Computed values

We ran optB86b-vdW on GaAl3P2Se2 in R3m and found that its energy of formation is -0.6 eV per atom.
When orthorhombic LaPbTlF₆ in Cmcm is calculated with r²SCAN, the energy of formation is -3.2 eV per atom.
We ran r²SCAN+rVV10 on rock-salt KBr in Fm3̄m and found that its energy of formation is -2.0 eV per atom. In the lab, it shows a formation enthalpy of -393.9 kJ/mol (compiled standard enthalpy).
We ran r²SCAN on tetragonal Al₄CuNi in P4/mmm and found that its energy of formation is -0.3 eV per atom.
When CsBaAu4 in P6/mmm is calculated with r²SCAN, the energy of formation is -0.6 eV per atom.
When rhombohedral Bi₅Ag₃I₁₂ in R3 (spin-paired calculation) is calculated with r²SCAN, the energy of formation is -0.4 eV per atom.
When monoclinic ZrSe₃ in P2₁/m is calculated with r²SCAN+rVV10, the energy of formation is -1.2 eV per atom.
When trigonal Cd₂Br₃ in P3̄m1 is calculated with r²SCAN+rVV10, the energy of formation is -0.7 eV per atom.
When hexagonal CuSr in P6₃/mmc is calculated with GGA-PBEsol, the energy of formation is -0.1 eV per atom.
We ran HSE06+D3 on Mg2GeSe4 in I-4 and found that its energy of formation is -0.9 eV per atom.
When triclinic GaZn₂Se₃Br in P1 is calculated with r²SCAN+rVV10, the energy of formation is -0.8 eV per atom.
We ran r²SCAN on monoclinic Y₄N₂Te₃ in C2/m and found that its energy of formation is -1.8 eV per atom.
When SrNi3 in R-3m is calculated with r²SCAN, the energy of formation is 0.0 eV per atom.
When rhombohedral NbLaN₂ in R3̄m is calculated with r²SCAN, the energy of formation is -1.4 eV per atom.
When PrScPt in I4/mmm is calculated with r²SCAN, the energy of formation is -1.0 eV per atom.
We ran r²SCAN on perovskite ErLaO₃ and found that its energy of formation is -3.8 eV per atom.
We ran rev-vdW-DF2 on trigonal Ac₂TlI₂ in P3̄m1 and found that its energy of formation is -1.0 eV per atom.
We ran r²SCAN on monoclinic Al₇Cu₁₆Sm₆ in Cm and found that its energy of formation is -0.4 eV per atom.
When rhombohedral CuEu₂AsF₂ in R3m is calculated with r²SCAN, the energy of formation is -2.5 eV per atom.
When orthorhombic TiLuNaO₄ in Pnma is calculated with r²SCAN, the energy of formation is -3.2 eV per atom.
We ran r²SCAN on hexagonal CuTi₂N in P6₃/mmc and found that its energy of formation is -1.0 eV per atom.
When monoclinic MgSiI₄ in P2/c is calculated with r²SCAN+rVV10, the energy of formation is -0.6 eV per atom.
When tetragonal LiBO₂ in I4̄2d is calculated with rev-vdW-DF2, the energy of formation is -2.5 eV per atom. As measured, LiBO2 (P21/c) has a formation enthalpy of -1032.2 kJ/mol (298.15 K).
When KLaS2 in R-3m is calculated with r²SCAN, the energy of formation is -2.2 eV per atom.
When tetragonal LaSbOSe₂ in P4/nmm is calculated with r²SCAN+rVV10, the energy of formation is -1.9 eV per atom.
We ran r²SCAN on tetragonal InNi₆Y₂ in I4₁/amd and found that its energy of formation is -0.3 eV per atom.
We ran r²SCAN on hexagonal NbFeRa₂O₆ in P6₃mc and found that its energy of formation is -2.7 eV per atom.
We ran r²SCAN on tetragonal NiPaSb₂ in P4/nmm and found that its energy of formation is -0.6 eV per atom.
We ran r²SCAN+rVV10 on triclinic PdLi₂Cl₆ in P1̄ and found that its energy of formation is -1.3 eV per atom.
We ran r²SCAN on rhombohedral Pt₃P₂ in R3̄m and found that its energy of formation is -0.3 eV per atom.
When monoclinic ordered GaAlSe₀.₅S₂.₅ in Cm is calculated with optB86b-vdW, the energy of formation is -0.9 eV per atom.
When HfNAt in Pmmn is calculated with r²SCAN+D4, the energy of formation is -1.5 eV per atom.